First-principles data

1. Ta3BC2 in Cmcm: r²SCAN, quasi-harmonic to first order r²SCAN orientation-averaged coefficient of linear thermal expansion at 300 K 5.0 ppm/K, r²SCAN mean coefficient of linear thermal expansion (CLTE) between 300 and 1000 K 6.0 ppm/K, mode-averaged Grüneisen parameter at 300 K calculated with the r²SCAN functional 1.70, r2SCAN thermal pressure coefficient at 300 K 4.61 MPa/K
2. ZrNiP in I41md: r²SCAN+rVV10 net magnetic moment μ 0.00 μ_B/atom
3. technetium(IV) oxide (TcO2) in P42/mnm, (101) surface: r²SCAN work function Φ 4.67 eV
4. CrThO5 in Pbcn, non-spin-polarized: r²SCAN+rVV10 formation energy per atom -2.78 eV per atom
5. Zr2TiN4 in Pca21, no spin: r²SCAN density 5.98 g cm⁻³, E_coh per atom 6.76 eV per atom
6. MnP-type iron monoarsenide: r²SCAN calculated E_g 0.00 eV [experiment: band gap 0 eV (metallic, no gap)]
7. 2H-NbS2 in P63/mmc: r²SCAN+rVV10 maximum on-site magnetic moment 0.42 μ_B, volume magnetization μ_0M 0.00 T, FM stabilisation energy against the most favourable competing order -6 meV per magnetic atom
8. La11CoNiSb10Te in P1: r²SCAN (remark: with spin-orbit coupling) decomposition energy (negative if stable) 61 meV/atom